DFT results

Ba7SrTi8O24 (No. 107) was studied in DFT-HSE06, where its calculated Eg equals 3.37 eV. La15InSi24O72 (P1) was studied in DFT-HSE06, where its calculated Eg equals 5.86 eV. Within an optimally tuned hybrid with spin-orbit coupling, realgar (tetraarsenic tetrasulfide) is found to have a calculated Eg of 2.86 eV. In the lab, As4S4 (P21/c) shows a band gap of 2.4 eV (single crystal, photoconductivity threshold). Within DFT-HSE06, Ag2HgSe2 (P21/c) is found to have a calculated Eg of 0.81 eV.